r2SCAN predicts that NbHf4Ba5N10 (space group P4/n) has a volume of 17.7 Å³/atom.
HSEsol predicts that Ba24CuSb7B8O24 (space group P-3m1) has an energy of formation of -2.40 eV/atom.
r2SCAN predicts that the (10-14) face of Ta2FeN3 (space group P6_3/mmc) has a surface energy of 2.35 J/m2.
r2SCAN predicts that stannite Cu2ZnSiS4 (space group I-42m) has a volume of 17.9 Å³/atom. Experiment gives Cu2ZnSiS4 (Pmn21) a volume of 18.26 Å³/atom (296 K, diffraction).
HSE06 predicts that costibite cobalt antimony sulfide has a computed least direct gap of 1.12 eV and a computed band gap with spin-orbit coupling of 0.57 eV. As measured, CoSbS (Pbca) has a band gap of 0.69 eV (undoped, from high-temperature resistivity, Arrhenius fit of resistivity) and a band gap of 0.69 eV (polycrystal, Arrhenius slope of the intrinsic resistivity above 700 K).
r2SCAN+rVV10 gives Ca3Rb2Si4Te4O24 (space group R-3) a mean surface energy of the equilibrium shape of 0.51 J/m², a share of the equilibrium shape on its main form of face of 72 %, a flatness of the equilibrium shape of 5.12, an elongation of the equilibrium shape of 1 and a formation energy of a 5 nm particle of -2.171 eV per atom.
DD-r2SCANH with spin-orbit coupling gives TiZr2O6 (space group P4_2/mnm) a computed band gap of 4.68 eV.
r2SCAN predicts that PdK2As2S5 (space group Cmcm) has a volume of 26.8 Å³/atom.
r2SCAN predicts that the (01-18) face of Ga2Ir5Sr2 (space group R-3m) has a surface energy of 1.57 J/m2.
r2SCAN gives the (104) face of ThCr2Si2-type Co2ScSi2 (spin polarization neglected) a surface energy of 2.09 J/m2.
r2SCAN gives the (110) face of WSr3N4 (space group Pmn2_1) an ionization energy of 2.24 eV.
r2SCAN predicts that the (110) face of stannite-type SnHgCu2Se4 has a surface energy of 0.39 J/m2.
r2SCAN predicts that Bi2OsTi3Hf3 (space group P-62m) has a volume of 20.4 Å³/atom.
r2SCAN+rVV10 gives BaCaSi (space group P63mc) a net moment of 0.00 μB/atom.
r2SCAN gives L21 MnPd2Ge an energy of formation of -0.42 eV/atom.
DD-r2SCANH with spin-orbit coupling predicts that AlSc2Rb3F12 (space group P-1) has a computed band gap of 12.73 eV.
HSE06 predicts that GaSi3Sb (space group Cc) has a computed least direct gap of 1.60 eV.
r2SCAN predicts that CrHg3O5 (space group P3) has a volume of 17.2 Å³/atom.
r2SCAN predicts that Pr10Ge6O27 (space group P1) has a shear modulus of 56 GPa and a Young's modulus of 147 GPa.
r2SCAN gives TiZr30CrO15N33 (space group P1) (remark: the magnetic order is undecided) a net moment of 0.01 μB/atom.
HSE06 predicts that RbGdSiC4N8 (space group I-4) has a computed band gap of 5.61 eV.
r2SCAN+rVV10 predicts that PdTe3 (space group P6_3mc) has an energy of formation of -0.19 eV/atom.
r2SCAN gives BaCu4Se3 (space group P4/mmm) a density of 6.70 g/cm³, an energy above competing phases of 67 meV/atom and a cohesive energy of 3.80 eV/atom.
PBEsol gives Th3La3Cs2Ge5Se7 (space group P1) a bulk modulus of 37 GPa.
r2SCAN+rVV10 predicts that CdHg14Te15 (space group Pm) has a net moment of 0.00 μB/atom.
r2SCAN, against HSE06's band edges gives a H interstitial defect in cinnabar-type mercury selenide (space group P3_221) (remark: relaxed again to a volume 11% larger than its try's) a defect's donor level, below the conduction-band bottom of 0.21 eV, a defect's acceptor level, above the valence-band top of 1.56 eV, a defect's deepest level, from the nearer band edge of 0.21 eV and a formation energy of interstitial H⁺ at the valence-band top of 0.33 eV.
r2SCAN gives PbNa2Cs2Si11As10P2 (space group Pm) a volume of 27.9 Å³/atom.
the study of adsorption in HSE06 (starting from r2SCAN+rVV10's structures) gives the (0001) face of Bi3Zr2Sc3 (space group P6_3/mcm) an adsorption energy of CH3 by HSE06 of -0.19 eV.
HSE06 predicts that La2PdO4 (space group I41/acd) (elements: metals) has an energy of the cheapest swap of two unlike atoms of 1.13 eV.
r2SCAN+U+rVV10 gives CoHPO3·H2O (space group Ama2) a volume of 9.6 Å³/atom. Experimentally, CoPH3O4 (Pca21) has a volume of 10.02 Å³/atom (diffraction).
r2SCAN predicts that ScHf7N10 (space group Pm) has an energy of formation of -1.93 eV/atom.
r2SCAN gives Ti2InB2 (space group P-6m2) a density of 5.98 g/cm³, an energy above competing phases of -24 meV/atom, a cohesive energy of 5.63 eV/atom and a states at Fermi level of 0.27 per eV per atom.